Calculated properties

| formula | space group | system | method | remark | result | measured |
|---|---|---|---|---|---|---|
| Cd4ZnSe3STe | #5 | Imm2-type order, 20% pairs of dissimilar atoms | r2SCAN | - | volume 28.0 Å³ per atom | - |
| La2In2Ge | #63 | at the lattice parameters of La2Al2Ge | r2SCAN | - | mean distance to the nearest neighbour 2.850 Å; mean distance from the In site to its 3 nearest neighbours 2.647 Å | - |
| VCoGe2 | #129 | biaxial ε_∥ = -0.5%, (001) plane | r2SCAN | - | volume 13.4 Å³ per atom | - |
| YScGe | #139 | - | PET-OMat-S (machine-learned potential) | without LO-TO splitting | highest zone-center phonon frequency 241 cm⁻¹ | - |
| Hf3S5Se | Cm | +1.5% shear strain between [010] and [100] | PBEsol0 | - | calculated smallest direct gap 2.503 eV | unstrained Hf3S5Se (alloy, P-3m1): band gap = 1.73 eV (300 K, optical absorption edge) |
| Mg2Y3 | #123 | - | LDA | - | reflectance at 589 nm 56.99 %; refractive index at 589 nm 2.801; extinction coefficient at 589 nm 3.406; extinction coefficient at 193 nm 2.014 | - |
| Fe7Co2Al3 | #71 | Immm-type order, 33% pairs of dissimilar atoms | HSE06 | - | calculated band gap 0.00 eV | - |
| scandium dioxide | #225 | - | r2SCAN | - | calculated band gap 0.00 eV | - |
| TiZrBi | #129 | - | vdW-DF3-opt2 | - | lowest optical phonon at the zone centre (negative if imaginary) 33.42 cm⁻¹ | - |
| WAl2 | P6422 | - | r2SCAN | - | lattice constant a 4.832 Å; lattice constant c 6.753 Å; density 8.674 g/cm³; mean distance to the nearest neighbour 2.644 Å; shortest distance from Al to its first shell of neighbours 2.644 Å; longest distance from Al to its first shell of neighbours 2.819 Å | a = 4.742, c = 6.606 Å (X-ray diffraction) |
| Cs3KO8 | #5 | - | SevenNet-l3i5 (machine-learned potential) | - | lowest optical phonon at the zone centre (negative if imaginary) 35.25 cm⁻¹ | - |
| AuIn3Sb2Te2 | #115 | - | r2SCAN | - | bulk modulus 45 GPa | - |
| CaAuP | #194 | - | PBEsol | - | formation energy -0.93 eV per atom | - |
| MgSc2N | #194 | biaxial ε_∥ = -1.5%, (0001) plane | MACE-MPA-0 (machine-learned potential) | - | energy relative to the unstrained cell 5.041 meV/atom; mean in-plane stress, positive in tension -3.049 GPa | - |
| FeRhPdMn | I-4m2 | at 9 GPa | LDA (VWN) | - | net magnetic moment 0.01 μB per atom | - |
| C10H14MgN4O8 | #2 | pressure: 3 GPa | HSE06+D3 | - | calculated smallest direct gap 4.680 eV | - |